VMnAl2 (F-43m, #216), -3% uniaxial strain parallel to [110] by HISS (remark: doubtful: the k-points may have missed a band edge, or a crossing of bands) -> calculated bandgap 0.28 eV
HRhS2 (Pmn2_1, #31), ε_biax = +2% in the (010) plane, all other strains zero by HSE06+D3 (remark: doubtful: the k-points may have missed a band edge, or a crossing of bands) -> calculated bandgap 1.50 eV
TaNiSi (F-43m, #216), (001) plane strained biaxially by +1% by HSE06 -> calculated bandgap 0.00 eV
InAl2N3 (P-3m1, #164), external pressure of 9 GPa by HSE06 -> calculated bandgap 4.12 eV
CsRbPb2STe2 (Cm, #8), +3.6% shear deformation between [001] and [010] by r2SCANh -> calculated bandgap 1.51 eV
Al6Si5 (R-3c) by rev-vdW-DF2 -> calculated bandgap 0.67 eV
ordered Mg0.25Cd0.25Zn0.5Te (R3m, #160) by DSH -> calculated bandgap 2.28 eV
PtAg (P-3m1, #164), lattice parameters set to AuAg values by HSE06 -> calculated bandgap 0.00 eV
SrAgLaIn (P4mm, #99), lattice parameters set to SrMgLaIn values by SCAN+rVV10 -> calculated bandgap 0.00 eV
ordered Cd0.25Zn0.75Se0.75Te0.25 (Pmm2, #25), +2.4% uniaxial strain parallel to [010] by PBEsol -> calculated bandgap 0.74 eV
15R-SiC, ε_biax = +1.6% in the (11-20) plane, all other strains zero by r2SCAN -> calculated bandgap 2.19 eV [lab value: unstrained SiC (15R, R3m): band gap = 2.9 eV (indirect)]
LaMoN2 (P4/mmm, #123) by PBEsol -> calculated bandgap 0.00 eV
Pt2Mo-type VNi2 by r2SCAN+SOC -> calculated bandgap 0.00 eV
SrAu2GeS2Se2 (C2, #5) by PBEsol -> calculated bandgap 0.75 eV
MoPt5 (Cmmm, #65), lattice parameters set to FePt5 values by HSE06 -> calculated bandgap 0.00 eV
CdZn2O3 (Imm2, #44) by HSE06 -> calculated bandgap 1.70 eV
Mo2Cr3Fe (R-3m, #166), external pressure of 8 GPa by SCAN -> calculated bandgap 0.00 eV
Ag3Sn4 (R-3m, #166) by HSE06 -> calculated bandgap 0.00 eV
AlSbO4 (P2/c, #13), lattice parameters set to AlVO4 values by HSE06 -> calculated bandgap 5.41 eV
LuZrGe (P4/nmm, #129), lattice parameters set to ScZrGe values by r2SCAN -> calculated bandgap 0.00 eV
Pd3Ag2AuO6 (P2/m, #10) by rMS-RPBEl -> calculated bandgap 0.00 eV
δ-Pd2Al3, (11-20) plane strained biaxially by -1% by LDA (VWN) -> calculated bandgap 0.00 eV
RbLiHgF6 (P312, #149) by HSE03 -> calculated bandgap 0.00 eV
SbAlF6 (R-3, #148), lattice parameters set to IrAlF6 values by HISS -> calculated bandgap 6.10 eV
Au3SnSb2 (Fmmm, #69) by HSE06 -> calculated bandgap 0.00 eV
K3BO3 (P6_3/m, #176), lattice parameters set to Tl3BO3 values by HSE06 -> calculated bandgap 2.36 eV
MnCo2AgN (P4/mmm, #123) by PBEsol -> calculated bandgap 0.00 eV
Pt6AuAs (Fm-3m, #225), lattice parameters set to Pt6AuSb values by AM05+SOC -> calculated bandgap 0.00 eV
Sr2CaPbTe4 (P2/m, #10), uniaxial [001] strain of +1.5%, laterally clamped by evGW0@r2SCAN -> calculated bandgap 3.02 eV
CdSnSe (P3m1, #156) by HISS -> calculated bandgap 0.00 eV
RuRh2Pt (P4/mmm) by HSE06 -> calculated bandgap 0.00 eV
BiNbO4 (P2/c) by r2SCAN -> calculated bandgap 2.55 eV [lab value: BiNbO4 (Pnna): band gap = 3.08 eV (powder, diffuse reflectance)]